At the MACE-MPA-0 (machine-learned potential) level, La2NiSnO6 (P21/c) (+0.5% (001) biaxial strain) shows an energy relative to the unstrained cell of 0.428 meV/atom and a mean in-plane stress, positive in tension of 1.029 GPa.
According to DFT (LDA), MgCdTe2 (P3m1) (remark: doubtful) has a mean electronic relative permittivity of 7.002 and a long-wavelength refractive index (mean over directions) of 2.646.
At the PBE+D3(BJ) level, Cs2CdPbBr6 (Fm-3m) (-2% (001) biaxial strain) shows a hole mass (harmonic mean over directions) of 0.496 m_e, an energy relative to the unstrained cell of 5.535 meV/atom and a mean in-plane stress, positive in tension of -1.234 GPa.
According to DFT-PBEsol, Pb2CO3Br2 (P4/mbm) has a volume of 19.4 Å³/atom. Experimentally, Pb2CO3Br2 (P4/mbm) has a volume of 19.67 Å³/atom (diffraction).
At the LDA (VWN) level, GeBiSb3Te7 (P3m1) shows a computed smallest direct gap of 0.148 eV.
According to DFT-PBEsol, Ba2ZrFeO6 (Fm-3m) has a magnetic moment of 0.20 μB/atom.
At the DFT-PBE level, MgCdHgTe3 (P3m1) shows a hole mass (harmonic mean over directions) of 0.108 m_e.
At the SevenNet-l3i5+D3(BJ) (machine-learned potential) level, Sc3Ga2AlN6 (Cm) (remark: without LO-TO splitting) shows a highest zone-center phonon of 683 cm-1.
According to rigid-ion Morse (force field), BaCaTi2O6 (P4/mmm) (+1.5% (001) biaxial strain) has an energy relative to the unstrained cell of 4.143 meV/atom and a mean in-plane stress, positive in tension of 3.579 GPa.
According to DFT-r2SCAN, Tl2ClI (P4/mmm) (remark: without LO-TO splitting) has a highest zone-center phonon of 70 cm-1.
According to SevenNet-0 (machine-learned potential), BaHfO2S (P4/mmm) has a formation energy of -2.76 eV/atom.
According to Stillinger-Weber (force field), Cd4S2SeTe (R3m) (+2% (0001) biaxial strain) has a volume of 28.4 Å³/atom.
At the DFT-PBEsol level, GeSi2O6 (C222) (-3% biaxial strain in the (001) plane) (remark: doubtful: the differences between the cells may be largely numerical noise or rounding) shows an electron effective mass of 0.54 m_e.
According to r2SCAN+D3(BJ), WMo3S8 (Pmm2) (+2% (010) biaxial strain) has a computed band gap of 0.63 eV.
At the DFT (LDA) level, LaYSe3 (P3m1) shows a formation energy of -1.87 eV/atom.
At the SevenNet-0 (machine-learned potential) level, Nb2SC (Imm2) shows a shear modulus (Hill average) of 73.32 GPa, a Young's modulus (Hill average) of 195.8 GPa, a Poisson's ratio (Hill average) of 0.335, a longitudinal speed of sound in a polycrystal of 6.626 km/s, a transverse speed of sound in a polycrystal of 3.301 km/s and an elastic Debye temperature of 455.5 K.
According to DFT-PBEsol, CaGaN (P4/nmm) (+1.6% biaxial strain in the (001) plane) has a volume of 16.0 Å³/atom. In the lab, unstrained CaGaN (P4/nmm) shows a volume of 16.05 Å³/atom (diffraction).
At the DFT-PBEsol level, RuCoPtNi (Pmmm) (in the FeCoPtNi lattice) shows a mean distance to the nearest neighbour of 2.548 Å and a mean distance from the Ru site to its 12 nearest neighbours of 2.570 Å.
At the GW (G0W0@PBE) level, Al3PAs2 (I-4m2) (-0.75% uniaxial strain along [100]) shows a computed smallest direct gap of 2.476 eV.
According to PET-OMat-S (machine-learned potential), NbTaC2 (P4/mmm) has a lowest optical phonon at the zone centre (negative if imaginary) of 165.9 cm⁻¹.
According to DFT-PBE, LiBiSe2 (P4mm) has a volume of 25.8 Å³/atom.
According to DFT-r2SCAN, K2La2Si3O10 (I4/mmm) has a volume of 11.5 Å³/atom.
According to DFT-PBEsol, γ-trigermanium tetranitride (Fd-3m) has a volume of 10.0 Å³/atom.
According to DFT-r2SCAN, B3AlIn2N6 (P31m) has an electron effective mass of 0.31 m_e.